Calculated properties

| crystal | space group | case | method | remark | volume per atom [Å³/atom] | experiment |
|---|---|---|---|---|---|---|
| WMo | Ama2 | - | PET-OMat-S (machine-learned potential) | - | 16.2 | - |
| ordered SnS1.6Se0.4 | P-3m1, No. 164 | P-3m1 order with 10% unlike pairs | DFT-LDA | - | 22.4 | - |
| LuPtSn | P-62m, No. 189 | +2% biaxial strain in the (0001) plane | PET-MAD-S 1.6 (machine-learned potential) | - | 21.0 | - |
| hexagonal Co2Ge | - | at 6 GPa | PET-MAD-S 1.6 (machine-learned potential) | - | 10.8 | - |
| MgScGaO4 | R3m | +1.5% biaxial strain in the (0001) plane | SevenNet-l3i5 (machine-learned potential) | - | 11.8 | - |
| ordered Ge0.2Si0.8C | R3m, No. 160 | - | SevenNet-0 (machine-learned potential) | - | 10.8 | - |
| willemite-II Si3N4 | I-43d, No. 220 | -1.5% uniaxial strain along [001] | GGA-PBE | - | 9.7 | unstrained Si3N4 (P63/m): volume 10.40 Å³/atom (295 K, diffraction) |
| HfNbCl6 | Fm-3m, No. 225 | - | GGA-PBE | - | 29.9 | - |
| Sn7ZnO8 | Cm | -1% uniaxial strain along [100] | rev-vdW-DF2 | - | 17.0 | - |
| Fe2CoNi | Fm-3m | at 12 GPa | SevenNet-l3i5 (machine-learned potential) | - | 10.3 | - |
| Cr3Co3Ir2 | P-6m2, No. 187 | +1.6% biaxial strain in the (0001) plane | r²SCAN | - | 11.8 | - |
| HfSiO4 | Ima2, No. 46 | at 3 GPa | revTPSS | - | 18.9 | HfSiO4 (I41/amd) at ambient pressure: volume 10.73 Å³/atom (diffraction) |
| ordered Si0.375Ge0.625 | Cm, No. 8 | - | PET-OMAD-S (machine-learned potential) | - | 21.6 | - |
| ordered MnS0.5Te0.5 | P3m1, No. 156 | - | MACE-MPA-0 (machine-learned potential) | - | 20.1 | - |
| PdSe2 | Pa-3, No. 205 | +3% biaxial strain in the (001) plane | rVV10 | - | 21.7 | unstrained PdSe2 (Pbca): volume 21.20 Å³/atom (diffraction) |
| TiO2-II | Pbcn | +1% biaxial strain in the (100) plane | DFT-LDA | - | 10.0 | unstrained TiO2 (P42/mnm): volume 10.41 Å³/atom (diffraction) |
| PbGeP2 | R3m, No. 160 | at 1.5 GPa | rev-vdW-DF2 | - | 26.2 | - |
| ordered Ba0.5Ca0.5VO3 | P4/mmm, No. 123 | no spin | GGA-PBE | - | 11.7 | - |
| B4 MgO | - | +0.8% uniaxial strain along [11-20] | GGA-PBEsol | - | 11.8 | unstrained MgO (Fm-3m): volume 9.33 Å³/atom (diffraction) |
| In2AlN3 | P-3m1 | at 4 GPa | DFT-LDA | - | 10.6 | - |
| PtAuNi2Si2 | P3m1, No. 156 | -1.5% biaxial strain in the (0001) plane | DFT-LDA | - | 13.4 | - |
| RbGaCuN2 | P-4m2, No. 115 | +3% uniaxial strain along [001] | DFT-LDA | - | 16.7 | - |
| beta-quartz SiO2 | - | at 6 GPa | PBE+D3 | - | 13.3 | SiO2 (P6222) at ambient pressure: volume 13.23 Å³/atom (diffraction) |
| ordered Sc0.25In0.25Al0.5N | Pm, No. 6 | +0.5% biaxial strain in the (100) plane | GGA-PBEsol | - | 12.5 | - |
| ZnPbS2 | P4mm, No. 99 | - | rev-vdW-DF2 | - | 22.6 | - |
| NbVO5 | Pmn21, No. 31 | - | r²SCAN | - | 13.1 | - |
| HfZrTiN3 | Imm2, No. 44 | +1.5% uniaxial strain along [100] | SevenNet-l3i5 (machine-learned potential) | - | 11.3 | - |
| Ba2TiRuO6 | Fm-3m, No. 225 | started as I4/m | GGA-PBE | - | 13.1 | - |
| spinel FeCr2S4 | Fd-3m | - | GGA-PBE | not the ground state | 17.8 | volume 17.83 Å³/atom (diffraction) |
| ZrSn3S8 | R-3m | -1% uniaxial strain along [0001] | RPBE | - | 25.3 | - |
| ordered In0.75Ga0.25Te0.5Se0.5 | F222, No. 22 | -2% uniaxial strain along [001] | r²SCAN | - | 29.6 | - |
| Bi3Se4 | R-3m, No. 166 | - | r²SCAN+rVV10 | - | 29.1 | volume 29.67 Å³/atom (diffraction) |